DFT results

With r²SCAN+rVV10, we obtain for the reaction [C4H10Si]H* + MoCl5 → [C4H10Si]MoCl4* + HCl at a full inhibitor layer of butylsilane (bound by SiH3(nBu) + H* → SiC4H11* + H2; 2.7 per nm²), less one molecule per cell, on amorphous Al$_2$O$_3$ film surface with an areal OH density of 7.2/nm² (cell footprint 1.11 nm²) (remark: not checked against measurements; one patch of a glass that a learned potential made; the slab has a lower form) an apparent activation energy relative to the separated reactants of -0.20 eV, a barrier height measured from the adsorbed state of 1.07 eV, an energy of the adsorbed products relative to the separated reactants of -0.57 eV and a reaction energy to the fully separated products, referenced to the separated reactants of -0.23 eV.
Calculations on a C atom (bonded to H, O and 2 C) of intact adsorbed AlMe2(OiPr) on Mo(110), with half a layer of O in threefold hollows (2×1) (coverage 0.89 per nm²) with RPBE ΔSCF on r²SCAN+rVV10 geometries (remark: its lab check passed, but had no case like this; at best metastable, as a reacted form is lower) yield a C 1s binding energy (referenced to the Fermi level, calibrated to one measured line) of 286.07 eV.
With r²SCAN+rVV10, we obtain for a C atom (in C9H23HfN3; bonded to 2 H, N and C; one of 2 alike) of the adsorbed product of the step O-Hf(NEtMe)3* + H → O-Hf(NEtMe)2(NMeCHMe)* + H2 (earlier: Hf(NEtMe)4 binds at O-H and loses NEtMe as HNEtMe) on α-cristobalite SiO$_2$(101) slab with single (Q3) silanols at a coverage of 4.9 nm⁻² (θ = 0.61 nm⁻²) (remark: the product may have lower forms) a length of the C–H bond of 1.10 Å, a length of the C–N bond of 1.46 Å, a C-C bond distance of 1.52 Å and a height above the topmost non-hydrogen atom of the adsorbate-free surface of 1.9 Å.
Calculations on aniline adsorbed on hydroxylated monoclinic HfO2(-111), with 2.3 terminal OH, 2.3 bridging OH and 2.3 H2O per nm² (undissociated, 0.76 molecules/nm²) with r²SCAN+rVV10 yield an adsorbate charge state from Bader charge analysis (net charge, electron gain negative) of 0.09 e and a change in vacuum level on adsorption of -0.46 eV.
With HSE06 on r²SCAN geometries, we obtain for a Zn atom (bonded to 4 O at 1.92 to 2.03 Å) in amorphous InGaZnO4 of low density (5.53 g/cm³) (defect-free, quenched sample 8) (remark: such values missed their lab check; a learned potential made the glass) a nuclear quadrupole coupling constant C_Q of ⁶⁷Zn of 9.4 MHz.
With transition-state theory on r²SCAN+rVV10, we obtain for the reaction Ru(tmm)(CO)3 → Ru(tmm)(CO)3* (between the inhibitors; Ru(tmm)(CO)3 = tricarbonyl(trimethylenemethane)ruthenium) at a full inhibitor layer of isopropanol (bound by iPrOH → C3H7O* + ½ H2; 3.8 per nm²) on clean Ru(0001) surface (1.57 nm² supercell, gas pressure 10 Pa) (remark: not checked against measurements; from a constrained structure, not a true saddle; other bonds change too; the top may be a constrained point on the way into the layer; with estimated vibrations) a log10(r$_{net}$ / s⁻¹) per site at 150 °C, competing reactions neglected of -7.1, a log10(r$_{net}$ / s⁻¹) per site at 250 °C, competing reactions neglected of -5.9 and a log10(r$_{net}$ / s⁻¹) per site at 350 °C, competing reactions neglected of -5.0.
Calculations on Sb-doped polar orthorhombic Hf$_{0.5}$Zr$_{0.5}$O$_2$ (Pca2₁) with Sb on 6.25% of cation sites and charge-compensating vacancies on 1.56% of O sites (fully relaxed, one Hf$_{15}$Zr$_{15}$Sb$_2$O$_{63}$ special quasirandom structure (SQS), single-domain, x_1 along the long axis and x_3 along P, with P referenced to fluorite) with PBEsol (remark: not checked against measurements) yield a d33 piezoelectric coefficient of -2.0 pm/V, a d31 piezoelectric coefficient of -2.7 pm/V, a d32 piezoelectric coefficient of -2.5 pm/V, a d15 piezoelectric coefficient of -3.4 pm/V, a d24 piezoelectric coefficient of 8.4 pm/V and a thin-film piezoelectric coefficient d33,f along c, substrate-clamped of -3.65 pm/V.
With RPBE, we obtain for aluminium nitride in P6$_3$mc (wurtzite, uniaxial compression along [10$\bar{1}$0], all other stress components relaxed) a compressive true stress σ$_{true}$ at 12% compressive strain of 30.9 GPa, a compressive true stress σ$_{true}$ at 14% compressive strain of 31.8 GPa, a compressive true stress σ$_{true}$ at 15% compressive strain of 31.6 GPa and a compressive true stress σ$_{true}$ at 16% compressive strain of 30.3 GPa.
Calculations on CH$_2$CHC* on Rh(211) with rev-vdW-DF2 yield a shortest C-Rh distance (adsorbate C, surface Rh) of 2.00 Å, a d$_{max}$(C-C) within the adsorbate of 1.45 Å and a largest C-H bond length inside the adsorbate of 1.11 Å.
Calculations on the reaction Ir(chd)* → Ir* + chd* on Ir(111) (chd: 1,3-cyclohexadiene) with harmonic transition-state theory on RPBE//rev-vdW-DF2 (remark: DFT didn't follow the whole path) yield a log10 of the forward rate coefficient in s⁻¹ at 200 °C of -8.0, a log10 of the forward rate coefficient in s⁻¹ at 300 °C of -4.7, a log10 of the forward rate coefficient in s⁻¹ at 400 °C of -2.4 and a log10 of the reverse rate coefficient in s⁻¹ per surface site at 300 °C, for unit coverages of the reacting species of 7.9.
With HSE06 on r²SCAN geometries, we obtain for a Ga atom (bonded to 5 O at 1.88 to 2.02 Å) in In-Ga-O in the amorphous phase (In:Ga at. ratio 2:1) (quenched structure 2, no defects) (remark: such values missed their lab check; a learned potential made the glass; the sign means little, as η is near 1) a NQCC C_Q for Ga-71 of 7.2 MHz.
Calculations on Sn on Si's site in β-Si3N4 in P63/m (in its lowest form at each charge) with DD-r²SCAN (remark: not checked against measurements) yield a relaxation volume in charge state 0 of 11.4 Å³, a slope of the defect formation energy versus biaxial strain in the (001) plane (tensile positive) for charge state 0 of -282 meV/%, a minimum ∂E$_{form}$/∂ε over orientations, uniaxial tension along [100] with lateral relaxation, charge state 0 of -103 meV/% and a maximum ∂E$_{form}$/∂ε over orientations, uniaxial tension along [100] with lateral relaxation, charge state 0 of -62 meV/%.
Calculations on ScZn2 in P63/mmc (r2SCAN structure) with LAK + Boltzmann transport with a constant mean free path (remark: the same calculation in r2SCAN missed its lab check) yield a low-field ordinary Hall constant at 295 K for a field applied along the a direction (positive if hole-like) of -0.884 ×10⁻¹⁰ m³/C, an ordinary part of the weak-field Hall coefficient at 295 K for H//c (R$_H$ < 0 if electron-like) of -2.21 ×10⁻¹⁰ m³/C and an orientationally averaged weak-field ordinary Hall coefficient at 295 K of -1.33 ×10⁻¹⁰ m³/C.
With LDA on rescaled PBEsol geometries, we obtain for a nickel monoaluminide(320) slab in Pm$\bar{3}$m (unreconstructed stepped surface with (110) terraces, edge termination favoured by PBEsol at midpoint chemical potentials, minimum coordination number 8 (on Al), Al-enriched by 0.5 atoms per period vs. bulk and terraces) (remark: not checked against measurements) a work function φ of 4.64 eV. Experiment gives NiAl (CsCl structure (B2), Pm-3m) a work function of 4.81 eV ((110) face, photoemission low-energy cutoff).
With r²SCAN+rVV10, we obtain for a surface Si atom (bonded to 3 Si, and to Cl of the adsorbate; 0.3 Å below the adsorbate-free surface's top heavy atom; one of 2 alike) beside reacted MoOCl4 (split into Cl2MoO (on Si) and 2 × Cl (on Si)) on bare (100)-oriented silicon surface with asymmetric dimers in a primitive (2×2) pattern (θ = 0.85 nm⁻²) (remark: other products may be lower) a minimum bond distance r$_{min}$(Si–Si) of 2.35 Å, a longest Si–Si bond of 2.42 Å and a bond length between surface Si and adsorbate Cl of 2.07 Å.
With ωB97M-V//ωB97X-D3(BJ), we obtain for homolytic Ag–allyl bond cleavage in gas-phase Ag(allyl) (remark: not checked against measurements) a bond dissociation energy at 0 K of 1.25 eV.
With harmonic transition-state theory on rev-vdW-DF2, we obtain for the surface step NH$_3$* + O* → NH$_2$* + OH* on the (110) face of tungsten (remark: this method missed its lab check on barriers; a lower minimum lies just before the saddle) a log₁₀(k$_1$/s⁻¹), forward step, per site with θ = 1 for each adsorbed reactant, T = 200 °C of 2.6, a log₁₀(k$_1$/s⁻¹), forward step, per site with θ = 1 for each adsorbed reactant, T = 300 °C of 4.2 and a log₁₀(k$_1$/s⁻¹), forward step, per site with θ = 1 for each adsorbed reactant, T = 400 °C of 5.4.
With ωB97X-D3(BJ), we obtain for the gas-phase ligand exchange Ir(MeCp)(chd) + AlH3 → IrH(chd) + AlH2(MeCp) (chd: 1,3-cyclohexadiene) a TS entropy at 298 K and 1 bar relative to separated reactants (singlet pathway, step 1 of 2) of -160.5 J/(mol K) and a ZPE(TS) − ΣZPE(separated reactants) for step 1 of 2 on the singlet path of 6.5 kJ/mol.
With PBEsol, we obtain for TiN in Fm-3m (in biaxial tension in (110), equal strains in the plane, free along its normal) (remark: not checked against measurements; in r2SCAN an instability sets in before the peak) a theoretical biaxial strength at the first true-stress peak of 60.6 GPa and an in-plane equibiaxial strain ΔL/L$_0$ at the stress peak of 22 %.
With HSE06 on r²SCAN+rVV10 geometries, we obtain for a vacant O site at the 180° domain wall lying in the (100) plane of the polar o-phase (Pca2₁) of Hf$_{0.5}$Zr$_{0.5}$O$_2$ (with the tetragonal pattern reversed and the polar layers in register, cations ordered in planes that alternate along c, charge +1, defect at (0.25, 0.75, 0.25) of the non-polar parent's cell, 3-fold O site, one defect per 51 Å² of wall, wall moving with oxygen crossing the cation plane) (remark: not checked against measurements) an energy barrier for moving the defect-free domain wall over the same wall area of 0.105 eV.
With LDA, we obtain for the tetragonal polymorph of ZrO$_2$ (P42/nmc) with titanium replacing 12.5% of the host cations (in-plane cell vectors of the polar phase's (001) plane scaled by 0% biaxial strain, own orientation of lowest energy, one special quasi-random Zr$_{28}$Ti$_4$O$_{64}$ cell) (remark: not checked against measurements) a theoretical energy band gap (counting any defect levels) of 3.13 eV.
Calculations on Y-doped tetragonal (P42/nmc) Hf$_{0.5}$Zr$_{0.5}$O$_2$ with Y on 6.25% of cation sites and compensating vacancies on 1.56% of O sites (in-plane cell vectors of the polar phase's (111) plane scaled by +2% biaxial strain, own orientation of lowest energy, one special quasi-random Hf$_{15}$Zr$_{15}$Y$_2$O$_{63}$ cell) with r2SCAN (remark: the same calculation in r2SCAN+rVV10 missed its lab check; the tetragonal cell is distorted, and is tetragonal only on average) yield a ⟨ε^S⟩, static relative permittivity of 35.1, an out-of-plane static permittivity at fixed strain, fourfold axis about 55° from the film normal of 29.0, a lowest principal static dielectric constant at constant strain of 20.1, an ε$_2$^S (static, ε$_1$^S ≤ ε$_2$^S ≤ ε$_3$^S, principal values) of 35.5 and a largest principal low-frequency dielectric constant, clamped (fixed strain) of 49.6.
Calculations on one Ru atom on free-standing monolayer GaSe with one Se vacancy in the upper face (where it lands from above, in a periodic sheet of 63 atoms) with HSE06+rVV10 on r²SCAN+rVV10 geometries yield a highest occupied level relative to vacuum on the atom side of -6.03 eV and a LUMO energy relative to the vacuum level on the atom's side of -3.94 eV.
Calculations on the O atom (of those within 4 Å) whose 1s level changes most at an O vacancy (charge 0) in non-crystalline In–Ga–Zn oxide with [In]:[Ga]:[Zn] = 2:1:1 with r2SCAN (remark: such values missed their lab check; a learned potential made the glass; some sites may ionize in a larger cell; some sites include a lasting rearrangement of the glass) yield a mean magnitude of the ¹⁷O quadrupolar coupling constant C_Q over 27 sites of 3.31 MHz, a smallest absolute ¹⁷O quadrupole coupling constant C_Q among 27 sites of 1.72 MHz, a largest absolute ¹⁷O quadrupole coupling constant C_Q among 27 sites of 5.88 MHz, a 1σ scatter of absolute ¹⁷O C_Q values over 27 sites of 1.26 MHz, a ¹⁷O C_Q magnitude (mean of the 4 sites with 2 In and 1 Ga neighbors) of 3.93 MHz and a size of the quadrupole coupling C_Q of ¹⁷O (mean over the 5 sites where it's bonded to 2 In, 1 Ga and 1 Zn) of 2.86 MHz.